{"compound": "lithium aluminum oxide", "space_group": "No. 194", "method": "SevenNet-l3i5 (machine-learned potential)", "V/N [A^3/atom]": 10.0, "measured": "LiAlO2 (P41212): volume 10.52 Å³/atom (diffraction)"}